DFT results

Sm-type Tb(10-11) surface / r²SCAN+rVV10 / surface energy γ 1.20 J m⁻²
rhombohedral GaAsF6 [R-3, No. 148] / DFT-r2SCAN / electronic part of the relative permittivity at the r²SCAN level 2.58
rhombohedral NiZn2SeO6 [R3, No. 146] / r²SCAN+U / rigidity modulus 78 GPa / Young modulus 205 GPa
tetragonal NbTa2B2(301) surface [P4/mbm, No. 127] / DFT-r2SCAN / surface energy γ 3.39 J m⁻²
orthorhombic HgSc4S2 [Cmcm, No. 63] / DFT-r2SCAN / rigidity modulus 46 GPa / Young modulus 119 GPa
alpha-Sn2Pd / r²SCAN+rVV10 / volume 21.5 Å^3/atom [observed: volume 21.37 Å³/atom (diffraction)]
orthorhombic ZnBaCl4 [Pbcn, No. 60] / Slack's formula on r²SCAN's elastic constants / Slack-model lattice thermal conductivity κL at 300 K 0.4 W/(m·K)
ZrNb3C4 [R-3m], wavelength: 633, thickness: 10 / DFT-r2SCAN / b* 4 / chroma in the L*a*b* color space 8 / solar absorptivity of a planar surface 43 % / visible light transmission (VLT) at 10 nm film thickness 46 % / hyperbolic window width ΔE 0.00 eV / difference in %R between polarizations (λ = 633 nm) 3 points